NbMoCu3Al3 [Pmm2], +2.4% uniaxial strain along [001]; DFT (r2SCAN); lattice constant a 3.756 Å; lattice constant b 3.889 Å; lattice constant c 7.852 Å; density 6.667 g/cm³; mean distance to the nearest neighbour 2.617 Å; shortest distance from Al to its first shell of neighbours 2.526 Å
AlAgF₆ [R3̄], -2% strain applied along the [0001] axis; DFT (r2SCAN); lattice constant a 4.946 Å; lattice constant c 13.26 Å; density 4.412 g/cm³; mean distance to the nearest neighbour 1.840 Å; shortest distance from F to its first shell of neighbours 1.805 Å; longest distance from F to its first shell of neighbours 1.805 Å
LaYO₂Te [I4mm], ε_biax = -2.4% in the (001) plane; hybrid DFT (HSE06); lattice constant a 3.916 Å; lattice constant c 13.04 Å; density 6.435 g/cm³; mean distance to the nearest neighbour 2.495 Å; shortest distance from Te to its first shell of neighbours 3.440 Å; longest distance from Te to its first shell of neighbours 4.478 Å
C₁₄H₁₂O₈S₄ [P1̄], ε_biax = -1% in the (001) plane; HSE06+D3; lattice constant a 6.773 Å; lattice constant b 7.888 Å; lattice constant c 8.510 Å; density 1.683 g/cm³; mean distance to the nearest neighbour 1.247 Å; shortest distance from C to its first shell of neighbours 1.086 Å; vs measured: C14H12O8S4 (P-1): a = 6.867, b = 7.878, c = 8.434 Å (single crystal, 100 K, single-crystal X-ray diffraction, on the paper's own axes)
PdAg₂Cu₃Sn₆ [P3m1], +2% strain applied along the [0001] axis; DFT (r2SCAN); lattice constant a 4.166 Å; lattice constant c 16.39 Å; density 8.255 g/cm³; mean distance to the nearest neighbour 2.679 Å; shortest distance from Pd to its first shell of neighbours 2.672 Å; longest distance from Pd to its first shell of neighbours 2.884 Å
Sr₂ScTaO₆ [P4/mmm]; DFT (r2SCAN); lattice constant a 4.045 Å; lattice constant c 8.174 Å; density 6.173 g/cm³; mean distance to the nearest neighbour 2.136 Å
ordered In₀.₅Ga₀.₅As₀.₅Sb₀.₅ [P4/mmm], P = 1 GPa; DFT (r2SCAN); lattice constant a 4.006 Å; lattice constant c 5.806 Å; density 6.795 g/cm³; mean distance to the nearest neighbour 2.833 Å; shortest distance from In to its first shell of neighbours 2.833 Å; longest distance from In to its first shell of neighbours 2.903 Å
Zn2AlNO2 [Cmc21]; DFT-PBEsol; lattice constant a 9.476 Å; lattice constant b 5.530 Å; lattice constant c 5.177 Å; density 4.988 g/cm³; mean distance to the nearest neighbour 1.866 Å
ScZnGaO₄ [R3m], ε_biax = +1.2% in the (0001) plane; DFT (r2SCAN); lattice constant a 3.321 Å; lattice constant c 25.28 Å; density 5.035 g/cm³; mean distance to the nearest neighbour 1.973 Å; shortest distance from Sc to its first shell of neighbours 2.151 Å; longest distance from Sc to its first shell of neighbours 2.162 Å
alpha-Zn3P2 [P42/nmc]; DFT (r2SCAN); lattice constant a 8.033 Å; lattice constant c 11.32 Å; density 4.694 g/cm³; mean distance to the nearest neighbour 2.342 Å; shortest distance from P to its first shell of neighbours 2.314 Å; longest distance from P to its first shell of neighbours 2.588 Å; vs measured: a = 8.097, c = 11.45 Å (tetragonal), density = 4.55 g/cm³ (tetragonal D5_9 type)
ZnAl₄As₄S [R3m], ε_biax = -3.6% in the (0001) plane; hybrid DFT (HSE06); lattice constant a 3.850 Å; lattice constant c 49.62 Å; density 3.950 g/cm³; mean distance to the nearest neighbour 2.372 Å; shortest distance from Zn to its first shell of neighbours 2.400 Å; longest distance from Zn to its first shell of neighbours 2.407 Å
ordered Sr₀.₅Ca₀.₅NbO₃ [Pmn2₁]; DFT (r2SCAN); lattice constant a 7.980 Å; lattice constant b 5.670 Å; lattice constant c 5.616 Å; density 5.353 g/cm³; mean distance to the nearest neighbour 2.123 Å; shortest distance from Sr to its first shell of neighbours 2.546 Å
MgCdSe2 [P4/mmm]; DFT (r2SCAN); lattice constant a 3.956 Å; lattice constant c 5.601 Å; density 5.582 g/cm³; mean distance to the nearest neighbour 2.797 Å
4Hb-tantalum disulfide; r2SCAN+D3(BJ); lattice constant a 3.342 Å; lattice constant c 23.80 Å; density 7.069 g/cm³; mean distance to the nearest neighbour 2.465 Å; shortest distance from S to its first shell of neighbours 2.460 Å; longest distance from S to its first shell of neighbours 2.471 Å; vs measured: a = 3.332, c = 23.62 Å (4Hb); TaS2 (hexagonal, P63/mmc): density = 6.86 g/cm³
O (oxygen) [C2/m], P = 6 GPa; r2SCAN+D3(BJ); lattice constant a 7.747 Å; lattice constant b 5.588 Å; lattice constant c 3.845 Å; density 2.812 g/cm³; change in volume -16.75 %; vs measured: O2 (solid) at ambient pressure: density = 1.512 g/cm³ (30 K)
In₅GaSb₅As [P3m1], ε_biax = +1.5% in the (0001) plane; DFT (r2SCAN); lattice constant a 4.606 Å; lattice constant c 22.04 Å; density 5.444 g/cm³; mean distance to the nearest neighbour 2.761 Å; shortest distance from As to its first shell of neighbours 2.652 Å; longest distance from As to its first shell of neighbours 2.762 Å
wurtzstannite Cu₂HgGeS₄, ε_biax = +0.75% in the (010) plane; hybrid DFT (HSE06); lattice constant a 7.790 Å; lattice constant b 6.549 Å; lattice constant c 6.385 Å; density 5.389 g/cm³; mean distance to the nearest neighbour 2.299 Å; shortest distance from Ge to its first shell of neighbours 2.236 Å; vs measured: Cu2HgGeS4 (Pmn21): a = 7.688, b = 6.556, c = 6.314 Å (X-ray powder diffraction, on the paper's own axes); unstrained Cu2HgGeS4 (wurtz-stannite, Pmn21): density = 5.526 g/cm³ (300 K, X-ray)
ordered Sn₀.₇₅Si₀.₇₅Ge₀.₅C [Cm], ε_biax = -0.8% in the (001) plane; DFT (r2SCAN); lattice constant a 6.139 Å; lattice constant b 10.62 Å; lattice constant c 6.322 Å; density 5.380 g/cm³; mean distance to the nearest neighbour 2.051 Å; shortest distance from C to its first shell of neighbours 1.825 Å
rhombohedral arsenic telluride, ε_biax = +1.5% in the (0001) plane; HSE06+D3; lattice constant a 4.084 Å; lattice constant c 28.78 Å; density 6.383 g/cm³; mean distance to the nearest neighbour 2.851 Å; shortest distance from Te to its first shell of neighbours 2.821 Å; longest distance from Te to its first shell of neighbours 2.971 Å; vs measured: unstrained As2Te3 (R-3m): a = 4.047, c = 29.492 Å (300 K, powder diffraction); unstrained As2Te3 (monoclinic, C2/m): density = 6.25 g/cm³
Ba₂OTe [P4/nmm], ε_biax = -3% in the (001) plane; hybrid DFT (HSE06); lattice constant a 4.907 Å; lattice constant c 10.17 Å; density 5.674 g/cm³; longest distance from Ba to its first shell of neighbours 2.625 Å; strain normal to the (001) plane 1.246 %; vs measured: unstrained Ba2OTe (P4/nmm): a = 5.034, c = 9.944 Å (200 K, diffraction)
Nb₅Te₂ [I4/mmm], ε_biax = -1% in the (001) plane; r2SCAN+D3(BJ); lattice constant a 3.405 Å; lattice constant c 24.81 Å; density 8.307 g/cm³; mean distance to the nearest neighbour 2.853 Å; shortest distance from Te to its first shell of neighbours 2.839 Å; longest distance from Te to its first shell of neighbours 3.405 Å
IrCu [Pm3̄m]; DFT (r2SCAN); lattice constant a 2.953 Å; density 16.49 g/cm³; mean distance to the nearest neighbour 2.558 Å
MgCoNi₃O₈ [R3̄m], ε_biax = -3% in the (112̄0) plane; DFT (r2SCAN); lattice constant a 5.467 Å; lattice constant c 14.09 Å; density 5.175 g/cm³; mean distance to the nearest neighbour 1.868 Å; shortest distance from Mg to its first shell of neighbours 2.042 Å; longest distance from Mg to its first shell of neighbours 2.092 Å
YScInN₃ [Imm2]; DFT-PBEsol; lattice constant a 3.309 Å; lattice constant b 4.694 Å; lattice constant c 9.823 Å; density 6.327 g/cm³; mean distance to the nearest neighbour 2.284 Å